Task: estimate the GGA-PBE result for cubic K₂SnCl₆ (space group Fm3̄m, #225) (+0.75% biaxial strain in the (001) plane).
Answer: energy difference ΔE with respect to the unstrained lattice 0.072 meV/atom and mean in-plane stress (negative in compression) 0.121 GPa

Q: What does AM05 give for CsBaI₃ (space group Pm3̄m, #221)?
A: The bulk modulus B is 16 GPa.

Task: estimate the SCAN result for Ti₃C₂Al (space group P6₃/mmc, #194).
Answer: DOS within ~0.4 eV of E_F 0.301 states/eV per atom

Q: What does GGA-PBEsol give for SrCaRu₂O₆ (space group I4̄2m, #121) (+3% biaxial strain in the (001) plane, other dimensions held) (remark: doubtful)?
A: The net magnetization is 0.3 Bohr magnetons per atom.

Q: What does GGA-PBEsol give for Ce₂BiO₂ (space group I4/mmm, #139) (+3% biaxial strain in the (100) plane, other dimensions held)?
A: The mean nearest-neighbour distance is 2.561 Å, the shortest O–neighbor distance in the first coordination shell is 2.315 Å and the maximum first-shell bond length around oxygen is 2.357 Å.

Task: estimate the GGA-PBE result for PtNi₃Ge₄ (space group Pm, #6) (-0.5% biaxial strain in the (100) plane).
Answer: maximum first-shell bond length around platinum 2.891 Å and lattice strain perpendicular to the (100) planes 0.518 %

In the lab, Ag (Fm-3m) shows a volume of 16.87 Å³/atom (diffraction).
Q: What does rSCAN give for Ag (space group Fm-3m)?
A: The atomic volume is 17 Å³ per atom.

Q: What does GGA-PBEsol give for a two-dimensional (2D) nanosheet of W₃S₄Se₂ (+3% uniaxial strain along a shortest lattice vector, other dimensions held)?
A: The calculated E_g is 1.6 eV.

Q: What does r²SCAN give for Si7C (space group Cm)?
A: The atomic volume is 17 Å³ per atom.

Task: estimate the HSE06@PBE result for Zn₆Te₅Se (space group P31m, #157).
Answer: calculated E_g 1.9 eV

Task: estimate the GGA-PBE result for RbInCu2O4 (space group Amm2).
Answer: DOS within ~0.2 eV of E_F 0.491 states/eV per atom

Task: estimate the PW91 result for HfRuN₂ (space group P6̄m2, #187) (on the lattice of HfZrN2).
Answer: DOS within ~0.2 eV of E_F 0.903 states/eV per atom